Computed values

Q: What does DFT-PBEsol give for hexagonal CuGeTm (space group P63mc, No. 186) (uniaxially strained by -2.4% along [11-20])?
A: The volume is 18.2 Å3/atom.

Q: What does HSEsol give for Ni10AlGaAs2 (space group I4/mmm)?
A: The volume is 11.5 Å3/atom.

Task: estimate the DFT-r2SCAN result for Co2AgCu2In (space group P-6m2).
Answer: volume 14.1 Å3/atom

Task: estimate the DFT-r2SCAN result for CuAg3Cd2Ge2S2Te6 (space group P1).
Answer: volume 28.7 Å3/atom

Q: What does rev-vdW-DF2 give for orthorhombic GeInTe4 (space group Cmc21, No. 36) (pressurized to 1.5 GPa)?
A: The volume is 28.8 Å3/atom.

Q: What does PET-OMat-S (machine-learned potential) give for KCO2H (space group Cmcm) (-2% biaxial strain in the (100) plane)?
A: The volume is 14.3 Å3/atom.

Task: estimate the DFT-PBEsol result for orthorhombic Cu3Ni3Sn2 (space group Pmmm, No. 47).
Answer: volume 13.0 Å3/atom

Q: What does DFT-PBEsol give for tetragonal CdMg2Te4Zn (space group I-42m, No. 121)?
A: The volume is 32.2 Å3/atom.

Q: What does PET-OMat-S (machine-learned potential) give for Hf2PdSi2 (space group C2/m)?
A: The volume is 16.7 Å3/atom.

As measured, unstrained BaNb2O6 (P21/c) has a volume of 13.86 Å³/atom (diffraction).
Q: What does PET-MAD-S 1.6+D3(BJ) (machine-learned potential) give for orthorhombic BaNb2O6 (barium metaniobate) (space group Pmma, No. 51) (biaxially strained by +0.8% in the (010) plane)?
A: The volume is 14.1 Å3/atom.

Task: estimate the DFT-PBEsol result for orthorhombic CuNa2S4Sb (space group Pmm2, No. 25) (remark: doubtful: it relaxed to a cell whose proportions differ from the given one's by over 8%).
Answer: volume 24.7 Å3/atom

Q: What does SevenNet-0 (machine-learned potential) give for TaNb4CrC3 (space group Cm)?
A: The volume is 13.7 Å3/atom.

In the lab, unstrained LuTaO4 (P2/c) shows a volume of 11.92 Å³/atom (diffraction).
Q: What does PET-OMat-S (machine-learned potential) give for M-type lutetium tantalate (space group C2/c, No. 15) (biaxially strained by +1% in the (001) plane)?
A: The volume is 12.1 Å3/atom.

When unstrained HfGe2 (Cmcm) is measured, the volume is 18.03 Å³/atom (diffraction).
Task: estimate the DFT-r2SCAN result for HfGe2 (space group Cmcm) (-1.5% uniaxial strain along [100]).
Answer: volume 17.6 Å3/atom

Q: What does rMS-RPBEl give for orthorhombic N4Ti3V (space group Cmmm, No. 65)?
A: The volume is 9.4 Å3/atom.

Task: estimate the DFT-HSE06 result for BaTa2Se2S4 (space group Cm) (at 0.5 GPa).
Answer: volume 27.6 Å3/atom

Task: estimate the r2SCAN+D3(BJ) result for C18H4Cl4As4S4 (space group P-1) (at 1 GPa).
Answer: volume 14.9 Å3/atom

Q: What does DFT-PBEsol give for cubic CoRuV6 (space group Pm-3, No. 200)?
A: The volume is 12.6 Å3/atom.

Q: What does DFT-PBEsol give for orthorhombic Ca2Ge3LaPdPt2 (space group Amm2, No. 38)?
A: The volume is 19.7 Å3/atom.

As measured, TiS2 (C2/m) has a volume of 39.12 Å³/atom (diffraction).
Task: estimate the rSCAN result for cubic TiS2 (space group Fd-3m).
Answer: volume 19.6 Å3/atom

Task: estimate the MACE-MPA-0 (machine-learned potential) result for tetragonal N2NbO4Sr2Ta (space group P4cc, No. 103).
Answer: volume 13.6 Å3/atom

Q: What does DFT (LDA) give for L11 CuPt (biaxially strained by +1.6% in the (10-10) plane)?
A: The volume is 13.3 Å3/atom.

Q: What does PET-OMAD-S (machine-learned potential) give for orthorhombic TaV4Zr (space group Pmma, No. 51)?
A: The volume is 15.2 Å3/atom.

Task: estimate the rev-vdW-DF2 result for trigonal HfTe6Ti2 (space group P-31m, No. 162) (P-31m ordered phase, 67% dissimilar pairs).
Answer: volume 27.6 Å3/atom

Task: estimate the DFT-r2SCAN result for orthorhombic Pd5V (space group Cmmm, No. 65) (biaxially strained by -2.4% in the (100) plane).
Answer: volume 14.5 Å3/atom

Q: What does Stillinger-Weber (force field) give for rhombohedral Hg5SSeTe3 (space group R3m, No. 160) (biaxially strained by -1.6% in the (0001) plane)?
A: The volume is 30.1 Å3/atom.

Task: estimate the PET-MAD-S 1.6+D3(BJ) (machine-learned potential) result for tetragonal N (nitrogen) (space group P42/mnm, No. 136).
Answer: volume 21.6 Å3/atom

Experimentally, unstrained NaF (Fm-3m) has a volume of 12.44 Å³/atom (303 K, diffraction).
Q: What does PBEsol+D3(BJ) give for rock-salt sodium fluoride (space group Fm-3m, No. 225) (biaxially strained by -1.6% in the (001) plane)?
A: The volume is 11.6 Å3/atom.

Task: estimate the DFT-PBEsol result for trigonal AsGa6NP4 (space group P3m1, No. 156).
Answer: volume 19.0 Å3/atom

Task: estimate the PET-OMat-S (machine-learned potential) result for rhombohedral Fe4Ga3Zn (space group R-3m, No. 166) (uniaxially strained by -1.6% along [1-100]).
Answer: volume 12.7 Å3/atom

Q: What does N12 give for hexagonal AgSnZr (space group P-62m, No. 189)?
A: The volume is 20.3 Å3/atom.

Task: estimate the PET-OMAD-S (machine-learned potential) result for RbBeAs (space group P63/mmc).
Answer: volume 23.8 Å3/atom